{"formula": "YInGa2Al2N6", "sg": "P1", "xc": "DFT-PBEsol", "volume per atom [Å3/atom]": 12}
{"formula": "CaGe2", "sg": "P63mc", "xc": "DFT-PBEsol", "density of states within about 0.4 eV of the Fermi energy [states/eV per atom]": 0.124}
{"formula": "Al4Cu", "sg": "C2/m", "xc": "MACE-MPA-0 (machine-learned potential)", "remark": "without LO-TO splitting", "highest phonon wavenumber at q = 0 (without LO–TO splitting) [cm⁻¹]": 287}
{"formula": "In3P2As", "sg": "C222", "case": "neutral In interstitial, 24-atom cell", "xc": "DFT-PBE", "largest displacement of a host atom [Å]": 0.313}
{"formula": "ordered Si0.5Ge2.5N4", "sg": "I-4", "case": "Ga-for-Ge substitution (Ga_Ge) (site 2 of 2), 10% Ga doping", "xc": "DFT-PBE", "cell length a [Å]": 6.834, "unit-cell parameter c [Å]": 6.821, "mean distance between the dopant and its 4 nearest neighbours [Å]": 1.907, "volumetric strain based on volume per atom [%]": 0.911}
{"formula": "Cu2MgO3", "sg": "Pmmn", "case": "(010) surface plane, 9.5 Å thin film", "xc": "DFT-PBE", "remark": "doubtful", "spin polarization around the Fermi energy [%]": -2.78}
{"formula": "alpha-LiNOSi", "xc": "DFT-PBEsol", "calculated bandgap [eV]": 5.2}
{"formula": "LuN", "sg": "Fm-3m", "case": "(001) surface, 11.9 Å film", "xc": "DFT-PBE", "ionization potential [eV]": 3.3}
{"formula": "AlN3Sc2", "sg": "Cmc21", "case": "(100) surface plane, 5.3 Å thin film", "xc": "DFT (LDA)", "EA [eV]": 2.3}
{"formula": "α-quartz O2Si", "xc": "HSE06@PBE", "calculated bandgap [eV]": 7.4, "experiment": "optical gap = 8.5 eV (the onset of absorption, not the exciton's peak, at 80 K, by optical absorption, on a single crystal)"}
{"formula": "NaCuO", "sg": "I4/mmm", "case": "Co substituting for Cu, 1 in 12", "xc": "PW91", "maximum site-projected spin moment [μB]": 1.739}
{"formula": "ZnGe2SiTe2", "sg": "R3m", "case": "sheet, 1 layer", "xc": "PBE+D3(BJ)", "remark": "doubtful", "WF [eV]": 5.5}
{"formula": "ordered Cd0.25Mg0.75Se0.25Te0.25S0.5", "sg": "Pmm2", "xc": "DFT-PBEsol", "static dielectric constant ε_0": 8}
{"formula": "ordered CdTe0.25Se0.75", "sg": "P-43m", "xc": "PBE+D3(BJ)", "remark": "doubtful: it includes the strain energy of another functional's geometry", "E_f [eV atom⁻¹]": -0.5}
{"formula": "CNb2", "sg": "P-3m1", "case": "S-for-C substitution (S_C), 25% S doping", "xc": "DFT-PBE", "cell length a [Å]": 3.220, "unit-cell parameter c [Å]": 4.974, "mean distance between the dopant and its 6 nearest neighbours [Å]": 2.338, "volumetric strain based on volume per atom [%]": 5.554}
{"formula": "CaPbTe2", "sg": "R-3m", "xc": "RPBE", "electron effective mass [m₀]": 0.19}
{"formula": "Mg3P2", "sg": "Pn-3m", "case": "(111) surface, 10.4 Å film", "xc": "revPBE+D3", "remark": "doubtful: it includes the strain energy of another functional's geometry", "E_surf [J/m²]": 0.6}
{"formula": "AlInMgO4", "sg": "R3m", "xc": "DFT-PBEsol", "electron effective mass [m₀]": 0.30}
{"formula": "BrKPTi", "sg": "R3m", "xc": "PET-OMat-S (machine-learned potential)", "volume per atom [Å3/atom]": 25}
{"formula": "ordered Sc0.5Al0.5N", "sg": "P4/mmm", "case": "(110) surface plane, 4.3 Å thin film", "xc": "SevenNet-l3i5 (machine-learned potential)", "E_surf [J/m²]": 0.9}
{"formula": "Al4W", "sg": "P1", "xc": "DFT-PBEsol", "remark": "doubtful: it relaxed to a cell whose proportions differ from the given one's by over 8%", "density of states within about 0.4 eV of the Fermi energy [states/eV per atom]": 0.283}
{"formula": "AsIn", "sg": "R-3m", "case": "Cd-for-In substitution (Cd_In), +0.8% biaxial strain in the (111) plane, 1/16 doping", "xc": "DFT-PBEsol", "remark": "doubtful: the k-mesh, or the interpolation on it, may be too coarse", "density of states within about 0.4 eV of the Fermi energy [states/eV per atom]": 0.548}
{"formula": "ordered BiSbTe1.5Se1.5", "case": "atomically thin sheet", "xc": "LAK", "remark": "doubtful: it includes the strain energy of another functional's geometry", "E_mix (reference: BiSbTe3 and BiSbSe3 sheets of the same type) [meV/atom]": 15.00}
{"formula": "ordered Sn0.5Ge0.5O2", "sg": "C2", "xc": "DFT-HSE06", "calculated bandgap [eV]": 4.1}
{"formula": "BeCd3S6Zn2", "sg": "P3m1", "case": "neutral Xe in an interstitial position (Xe_i), periodic cell with 36 atoms", "xc": "DFT-r2SCAN", "remark": "doubtful: the cells may differ in a second way, such as a distortion that only some of them made, so their differences needn't come from the stated change", "largest displacement of a host atom [Å]": 2.258}
{"formula": "4H-CSi", "sg": "P63mc", "case": "(10-10) surface plane, hydrogen-terminated film, 8.0 Å thick", "xc": "DFT (LDA)", "EA [eV]": 2.2}
{"formula": "Ge3La2Li2", "sg": "Cmcm", "xc": "DFT-HSE06", "calculated bandgap [eV]": 0.0}
{"formula": "RuIr", "sg": "R-3m", "xc": "DFT-PBEsol", "E_f [eV atom⁻¹]": 0.0}
{"formula": "PSbSr", "sg": "P4/nmm", "xc": "DFT-r2SCAN", "cell length a [Å]": 4.459, "unit-cell parameter c [Å]": 8.803, "mass density [g cm⁻³]": 4.560, "mean nearest-neighbor separation [Å]": 2.655, "average P nearest-neighbor distance [Å]": 2.464}
{"formula": "HfSe4V", "sg": "P2/m", "xc": "PBE+D3(BJ)", "cell length a [Å]": 5.922, "b lattice parameter [Å]": 3.536, "unit-cell parameter c [Å]": 6.145, "mass density [g cm⁻³]": 7.037, "mean nearest-neighbor separation [Å]": 2.552, "β angle of the conventional unit cell [°]": 90.09}
{"formula": "ordered Ge0.75Si0.25", "sg": "P63mc", "case": "(10-10) surface plane, hydrogen-terminated film, 6.8 Å thick", "xc": "WC", "EA [eV]": 3.4}
{"formula": "B2 MgY", "case": "Ag-for-Y substitution (Ag_Y), 1-in-16 replacement", "xc": "DFT-r2SCAN", "substitution energy [eV]": 0.8}